orthorhombic Rh$_{4}$Zr$_{3}$Ge$_{4}$ in No. 71 / DFT-r2SCAN / calculated VBM–CBM gap 0.0 eV
LiTaCo2H6 in Pmmm, no spin / DFT-r2SCAN / density 7.87 g/cc / atomisation energy per atom 3.37 eV/atom / DOS at the Fermi level 0.29 per eV per atom
tetragonal Fe$_{2}$LiP$_{2}$ in No. 139 / DFT-PBE / net magnetization 0.0 Bohr magnetons per atom
rhombohedral Tm$_{4}$SrC$_{2}$O$_{3}$ in No. 166 / DFT-r2SCAN (remark: 4f moments left out) / net magnetization 0.0 Bohr magnetons per atom
PbAc2MgO6 in P21/c / DFT-r2SCAN / cell volume per atom 14 Å³/atom
tetragonal Ir$_{6}$FeMn$_{3}$ in No. 139 / DFT-r2SCAN / formation energy from the elements -0.3 eV/atom
rhombohedral ordered RhSb$_{1.5}$P$_{1.5}$ in No. 148 / DFT-HSE06 / calculated direct band gap 0.21 eV
ZrCl2 in C2/m / r2SCAN+D4 / cell volume per atom 23 Å³/atom; vs measured: ZrCl2 (R3m): volume = 21.33 Å³/atom (diffraction)
Eu2BrCl3 in Pmn21 / DFT-PBE / density 5.05 g/cc / signed distance to the hull of all other phases (positive above) 17 meV per atom / atomisation energy per atom 3.90 eV/atom
NaMgFeF6 in Pm / r2SCAN+U / maximum local magnetic moment 4.07 μB / saturation magnetic polarisation J$_{s}$ 0.00 T / FM stabilisation energy against the most favourable competing order -41 meV per magnetic atom
trigonal ZnRaLi$_{2}$As$_{2}$ in No. 156 / DFT-r2SCAN / cell volume per atom 22 Å³/atom
RaBaSiS4 in Pnma / r2SCAN+rVV10 / formation energy from the elements -1.9 eV/atom
Zr3Pd2Si3 in Cmcm / DFT-PBE / density 6.96 g/cc / signed distance to the hull of all other phases (positive above) 33 meV per atom / atomisation energy per atom 5.93 eV/atom / DOS at the Fermi level 0.39 per eV per atom
NaBiF6 in No. 148 / DFT-PBE / net magnetization 0.0 Bohr magnetons per atom
monoclinic Mn$_{6}$Y$_{2}$O$_{9}$ in No. 12 / DFT-r2SCAN / calculated VBM–CBM gap 1.6 eV
RbSr2Cl5 in I4/mcm / r2SCAN+rVV10 / formation energy from the elements -2.8 eV/atom
trigonal Nb$_{2}$CuCS$_{2}$ in No. 156 / DFT-r2SCAN / net magnetization 0.0 Bohr magnetons per atom
cubic NiCo$_{3}$Mn$_{2}$Si$_{2}$ in No. 224 / DFT-r2SCAN / maximum local magnetic moment 3.34 μB / saturation magnetic polarisation J$_{s}$ 1.44 T / magnitude of the spin polarization at the Fermi level 100 % / FM stabilisation energy against the most favourable competing order 138 meV per magnetic atom
monoclinic MnNiLi$_{2}$O$_{4}$ in No. 13 / r2SCAN+U / maximum local magnetic moment 2.74 μB / saturation magnetic polarisation J$_{s}$ 0.00 T / FM stabilisation energy against the most favourable competing order -1.2 meV per magnetic atom
orthorhombic HgBa$_{2}$P$_{2}$ in No. 36 / r2SCAN+rVV10 / formation energy from the elements -1.0 eV/atom
orthorhombic RbNiSe$_{2}$H in No. 62 / DFT-HSE06 / calculated VBM–CBM gap 2.1 eV
PbTcO4 in I41/a / DFT-r2SCAN / net magnetization 0.0 Bohr magnetons per atom
monoclinic ZrUSr$_{2}$O$_{6}$ in No. 14 / r2SCAN+U / cell volume per atom 15 Å³/atom
trigonal Tl$_{2}$O in No. 164 / vdW-DF-cx / cell volume per atom 23 Å³/atom; vs measured: Tl2O (R-3m): volume = 22.51 Å³/atom (diffraction)
Eu6O5Br4 in P-4m2 / DFT-PBE / density 6.03 g/cc / signed distance to the hull of all other phases (positive above) 137 meV per atom / atomisation energy per atom 4.68 eV/atom / DOS at the Fermi level 1.79 per eV per atom
hexagonal SnBrCl in No. 186 / optB86b-vdW / cell volume per atom 29 Å³/atom
monoclinic Pd$_{3}$Br$_{2}$Cl$_{4}$ in No. 12 / DFT-r2SCAN / cell volume per atom 27 Å³/atom
orthorhombic HfBaSe$_{3}$ in No. 62 / r2SCAN+rVV10 / calculated VBM–CBM gap 0.7 eV
triclinic PdCu$_{2}$I$_{4}$ in No. 2, non-spin-polarized / HSE06+D3 / calculated direct band gap 1.11 eV / density 6.33 g/cc
Mn9O8Br2 in P-4m2 / r2SCAN+U (remark: the magnetic order is undecided) / net magnetization 0.3 Bohr magnetons per atom
Cs2Ba3I8 in R-3m / DFT-PBE / cell volume per atom 69 Å³/atom
YbScS2 in R-3m / DFT-r2SCAN / formation energy from the elements -2.3 eV/atom